Simulation summary

Formula  Space group  Case  Theory  Remark  Result  experimental value
LaGdV2O6  P4/mmm  -  DFT (PBE)  not the ground state  lattice constant a 3.875 Å; lattice constant c 7.731 Å; density 7.069 g/cm³; mean distance to the nearest neighbour 2.090 Å  -
ordered In₀.₅Ga₀.₅AlO₃  Cm  +3% biaxial strain in the (100) plane  DFT (PBEsol)  -  lattice constant a 12.07 Å; lattice constant b 3.179 Å; lattice constant c 6.019 Å; density 4.959 g/cm³; mean distance to the nearest neighbour 1.847 Å; shortest distance from Al to its first shell of neighbours 1.769 Å  -
Li6ZnO4  P42/nmc  -  DFT (PBE)  -  lattice constant a 6.569 Å; lattice constant c 4.680 Å; density 2.813 g/cm³; mean distance to the nearest neighbour 1.941 Å; shortest distance from O to its first shell of neighbours 1.911 Å; longest distance from O to its first shell of neighbours 2.120 Å  -
CuAgAs₂S₂  Pmn2₁  +1% biaxial strain in the (001) plane  DFT (PBE)  -  lattice constant a 3.925 Å; lattice constant b 12.00 Å; lattice constant c 5.624 Å; density 4.832 g/cm³; mean distance to the nearest neighbour 2.331 Å; shortest distance from S to its first shell of neighbours 2.254 Å  -
ordered Ta₀.₂₅Nb₀.₇₅N  Pmm2  -2% biaxial strain in the (001) plane  DFT (PBE)  -  lattice constant a 2.920 Å; lattice constant b 5.469 Å; lattice constant c 5.229 Å; density 10.25 g/cm³; mean distance to the nearest neighbour 2.185 Å; shortest distance from Nb to its first shell of neighbours 2.183 Å  -
TlPbI3  Cmcm  -  DFT (PBEsol)  -  lattice constant a 4.570 Å; lattice constant b 14.87 Å; lattice constant c 11.66 Å; density 6.638 g/cm³; mean distance to the nearest neighbour 3.233 Å  a = 4.625, b = 14.885, c = 11.857 Å (diffraction, on the paper's own axes), density = 6.44 g/cm³ (X-ray density from unit cell)
ReVMo₂S₈  Pmm2  -  PBE+D3(BJ)  -  lattice constant a 3.146 Å; lattice constant b 11.62 Å; lattice constant c 5.441 Å; density 5.721 g/cm³; mean distance to the nearest neighbour 2.367 Å; shortest distance from S to its first shell of neighbours 2.338 Å  -
ordered Hf₀.₂Ti₀.₈Se₂  P3̄m1  -  PBE+D3(BJ)  -  lattice constant a 3.535 Å; lattice constant c 29.37 Å; density 6.060 g/cm³; mean distance to the nearest neighbour 2.569 Å; shortest distance from Ti to its first shell of neighbours 2.551 Å; longest distance from Ti to its first shell of neighbours 2.553 Å  -
Al₂NP  R3m  -  DFT (r2SCAN)  -  lattice constant a 3.461 Å; lattice constant c 17.37 Å; density 2.734 g/cm³; mean distance to the nearest neighbour 2.027 Å; shortest distance from Al to its first shell of neighbours 1.897 Å; longest distance from Al to its first shell of neighbours 2.067 Å  -
ordered Hf₀.₂₅Zr₀.₂₅Ti₀.₅Si  Pm  -1.5% uniaxial strain along [001]  DFT (PBE)  -  lattice constant a 5.175 Å; lattice constant b 3.742 Å; lattice constant c 6.678 Å; density 6.137 g/cm³; mean distance to the nearest neighbour 2.546 Å; shortest distance from Hf to its first shell of neighbours 2.673 Å  -
SnNiLa₃O₈  Cmcm  -  PBE+U  -  lattice constant a 6.055 Å; lattice constant b 16.72 Å; lattice constant c 7.786 Å  -
Al3As2Sb  P3m1  -1.5% uniaxial strain along [0001]  DFT (PBEsol)  -  lattice constant a 4.145 Å; lattice constant c 9.987 Å; density 3.940 g/cm³; mean distance to the nearest neighbour 2.480 Å; shortest distance from As to its first shell of neighbours 2.445 Å; longest distance from As to its first shell of neighbours 2.503 Å  -